compound, space group, lab value, functional, result
cubic YOF, No. 216, YOF (R-3m): band gap 7.2 eV (powder), hybrid DFT (HSE06), calculated band gap Eg 7.53 eV
MnF3, C2/c, -, r2SCAN+U, spin polarisation of the current along its most favourable direction 0.0 %; maximum altermagnetic splitting ΔE_max 0.00 eV; mean altermagnetic band splitting 0.000 eV; altermagnetic (AM) stabilisation energy ΔE = min(E_non-AM) − min(EAM) -57.7 meV per magnetic atom